Crystal  Symmetry  System  Functional  Result  expt.
tetragonal La$_{8}$Hf$_{15}$CoIr$_{16}$  P-4m2  -  r2SCAN meta-GGA  theoretical band gap 0.00 eV  -
tetragonal LaPt$_{2}$Al$_{2}$(112) surface  P4/nmm  slab: large  BEEF-vdW, on RPBE's structures  CO adsorption energy (BEEF-vdW) -0.88 eV  -
orthorhombic DyNiSi$_{2}$  Cmcm  -  r2SCAN meta-GGA  shear modulus μ 74 GPa; elastic modulus 187 GPa  -
orthorhombic HfPdGa$_{2}$  Pnma  -  r2SCAN meta-GGA  heat of formation -0.65 eV atom⁻¹  -
triclinic GeSiTe$_{3}$  P-1  -  r2SCAN+D4  bulk elastic modulus 13 GPa  -
hexagonal La$_{7}$Ir$_{3}$  P6$_{3}$mc  -  r2SCAN meta-GGA  theoretical band gap 0.00 eV  band gap = 0 eV (a metal, no gap)
monoclinic cadmium thiogermanate  Cc  -  HSE06 hybrid DFT  theoretical minimum direct band gap 2.45 eV; theoretical band gap including spin-orbit coupling 2.44 eV; ρ$_{calc}$ 4.47 g/cm3; formation energy with respect to competing phases 13 meV/atom  band gap = 2.52 eV, density = 4.67 g/cm³ (monoclinic, calculated from X-ray cell)
rutile stannic oxide  P4$_{2}$/mnm  spin-unpolarized  r2SCAN+U  theoretical minimum direct band gap 1.77 eV  SnO2 (rutile, P42/mnm): band gap = 3.7 eV (0 K)
rhombohedral Pr$_{3}$PdPt$_{8}$  R3m  -  r2SCAN meta-GGA  heat of formation -0.96 eV atom⁻¹  -
LaYSc2Te6  P21/c  -  r2SCAN+rVV10  heat of formation -1.59 eV atom⁻¹  -
monoclinic V$_{15}$WP$_{64}$  C2  -  r2SCAN meta-GGA  heat of formation -0.44 eV atom⁻¹  -
monoclinic Fe$_{7}$Si$_{4}$O$_{16}$  P2$_{1}$/c  -  r2SCAN+U  formation energy of a surface O vacancy 4.41 eV  -